[PET-OMat-S (machine-learned potential)] Cu2GaSbSe4 (space group I-42m) (remark: without LO-TO splitting): highest zone-center phonon = 217 cm-1
[DFT-r2SCAN] CuInGa4Se8 (space group P-42m) (remark: without LO-TO splitting): highest zone-center phonon = 283 cm-1
[MACE-MPA-0 (machine-learned potential)] Cu2SnSiP4 (space group I-4) (remark: without LO-TO splitting): highest zone-center phonon = 363 cm-1
[DFT-HSE06] In3Ga2P4Sb (space group Cm), under +2.25% shear between [100] and [010] (remark: without LO-TO splitting): highest zone-center phonon = 360 cm-1
[PET-OMAD-S (machine-learned potential)] Na2ZnPbSeS3 (space group Cm) (remark: without LO-TO splitting): highest zone-center phonon = 287 cm-1
[DFT-PBEsol] NbIr5Al4 (space group P4/mmm) (remark: without LO-TO splitting): highest zone-center phonon = 447 cm-1
[DFT-PBEsol] SnZn4Se5 (space group Imm2) (remark: without LO-TO splitting): highest zone-center phonon = 225 cm-1
[PET-OMAD-S (machine-learned potential)] In2Ga2N3As (space group Pmm2), +2.4% biaxial strain in the (010) plane (remark: without LO-TO splitting): highest zone-center phonon = 542 cm-1
[PET-OMat-S (machine-learned potential)] Cs5CuO2Te (space group P4/mmm) (remark: without LO-TO splitting): highest zone-center phonon = 579 cm-1
[SevenNet-l3i5 (machine-learned potential)] Mg3Zn4Te7 (space group R3m) (remark: without LO-TO splitting): highest zone-center phonon = 252 cm-1
[DFT-PBEsol] ZrTaSi (space group I4/mmm), under +4.5% shear between [001] and [100] (remark: without LO-TO splitting): highest zone-center phonon = 357 cm-1
[rev-vdW-DF2] 1T-HfS2 (space group P-3m1), at 2 GPa (remark: without LO-TO splitting): highest zone-center phonon = 340 cm-1 [experiment: HfS2 (P-3m1) at ambient pressure: highest zone-centre phonon = 336 cm⁻¹ (single crystal, Raman scattering)]
[DFT-PBEsol] NbCu3 (space group I4/mmm) (remark: without LO-TO splitting): highest zone-center phonon = 239 cm-1
[DFT-PBEsol] Ta4AlGe (space group I422) (remark: without LO-TO splitting): highest zone-center phonon = 425 cm-1
[DFT-HSE06] omega-Zr (remark: without LO-TO splitting): highest zone-center phonon = 166 cm-1
[DFT-PBEsol] Rb2PdH6 (space group Fm-3m), uniaxially strained by -0.8% along [110] (remark: without LO-TO splitting): highest zone-center phonon = 1951 cm-1
[DFT-PBEsol] Cd3MgSeTe3 (space group R3m) (remark: without LO-TO splitting): highest zone-center phonon = 292 cm-1
[PET-MAD-S 1.6 (machine-learned potential)] TiRh7 (space group Fm-3m), under biaxial strain of +2% in the (001) plane (remark: without LO-TO splitting): highest zone-center phonon = 240 cm-1
[SevenNet-0 (machine-learned potential)] Ir3Cu (space group P4/mmm) (remark: without LO-TO splitting): highest zone-center phonon = 174 cm-1
[DFT-HSE06] Cu3N (space group Pm-3m), +2.25% biaxial (001) strain at constant perpendicular cell length (remark: without LO-TO splitting): highest zone-center phonon = 666 cm-1 [experiment: Cu3N (cubic anti-ReO3, Pm-3m): highest zone-centre phonon = 629.1 cm⁻¹ (film, FTIR reflectivity and transmissivity)]
[DFT-PBEsol] LuPdCuSn (space group F-43m) (remark: without LO-TO splitting): highest zone-center phonon = 143 cm-1
[DFT-HSE06] BaSrS2O8 (space group R-3) (remark: without LO-TO splitting): highest zone-center phonon = 1198 cm-1
[PET-OMat-S (machine-learned potential)] Rh3Mg2In (space group P4/mmm) (remark: without LO-TO splitting): highest zone-center phonon = 309 cm-1
[PET-OMat-S (machine-learned potential)] NaAuCdS2 (space group P3m1) (remark: without LO-TO splitting): highest zone-center phonon = 229 cm-1